First-principles data

| compound | space group | system | theory | remark | result | measured |
|---|---|---|---|---|---|---|
| Zn3Au | P63/mmc, #194 | - | r2SCAN+SOC | - | V/N 14.7 Å³/atom | Zn3Au (Pm-3n): volume = 15.43 Å³/atom (diffraction) |
| MgLiRbO2 | C2/m, #12 | - | DFT (PBEsol) | - | V/N 13.8 Å³/atom | - |
| AuCs4HCl2 | P2/m, #10 | +1% [010] uniaxial strain | DFT (r2SCAN) | - | lowest zone-center optical phonon frequency (negative if imaginary) 22.60 cm-1 | - |
| SnNiSc | F-43m, #216 | - | PET-OMAD-S (machine-learned potential) | without LO-TO splitting | highest Γ-point phonon frequency 222 cm-1 | - |
| Ta4C2PS | P-6m2, #187 | - | DFT (PBEsol) | - | E_form -0.83 eV atom⁻¹ | - |
| RuVGe | P-6m2, #187 | - | PET-MAD-S 1.6 (machine-learned potential) | - | lowest zone-center optical phonon frequency (negative if imaginary) 42.90 cm-1 | - |
| dicalcium germanide (Ca2Ge) | Fm-3m, #225 | - | PET-OMat-S (machine-learned potential) | - | V/N 31.2 Å³/atom | Ca2Ge (P63mc): volume = 31.39 Å³/atom (diffraction) |
| AgRu2Mo | P4/mmm, #123 | - | DFT (PBEsol) | - | lowest zone-center optical phonon frequency (negative if imaginary) 104.7 cm-1 | - |